vanadium rhodium oxide VRh2O6 (P42/mnm, tetragonal) by PBE+U -> net spin moment 0.00 μ_B/atom
tin silicide SnSi5 (P3m1, trigonal) by GFN1-xTB (tight binding) -> compression modulus 76 GPa
lutetium indium gallium oxide Lu2InGaO6 (P-3m1, trigonal) by HSE06 -> computed minimum vertical band gap 2.788 eV
InCl, sheet by revPBE -> computed minimum vertical band gap 2.968 eV
W2MnFe intermetallic (P4/mmm, tetragonal) by PBE (remark: without LO-TO splitting) -> highest optical phonon frequency at Γ 183 1/cm
Td-TaIrTe4, biaxially strained by -2% in the (001) plane by MACE-MPA-0+D3(BJ) (machine-learned potential) -> average volume per atom 25.2 Å³ per atom
GeSe, sheet, -3% biaxial strain in its plane by PBEsol (remark: without LO-TO splitting) -> highest optical phonon frequency at Γ 226 1/cm
B2 MnPd (Pm-3m, cubic), ε = +2% along [001], all other strain components zero by PBEsol -> DOS near E_F (about ±0.4 eV) 0.586 states/eV per atom, maximum spin magnetic moment on a single atom 3.813 Bohr magnetons, ΔE vs. the undeformed cell 0.815 meV/atom, uniaxial stress (tension positive) 1.351 GPa; vs experiment: unstrained MnPd (CuAuI type, P4/mmm): ordered moment 4.4 μB (for Mn, 298 K, neutron diffraction)
B13Si2 (R-3m) by PET-OMAD-S (machine-learned potential) -> c44 75.19 GPa, polycrystalline Poisson's ratio ν (Hill average) 0.234, longitudinal sound speed in the polycrystalline material 10.40 km/s, shear sound speed (polycrystalline) 6.128 km/s, Debye temperature derived from elastic moduli 972.0 K
iron iodide FeI2, two-dimensional crystal by RPBE -> net spin moment 1.33 μ_B/atom
HfMoN2 (P-6m2) by r2SCAN -> average volume per atom 12.6 Å³ per atom
cubic SrRuO3 (Pm-3m, cubic) by LDA -> net spin moment 0.14 μ_B/atom; vs experiment: SrRuO3 (orthorhombic perovskite, Pnma): saturation moment per atom 0.32 μB (single crystal, magnetization)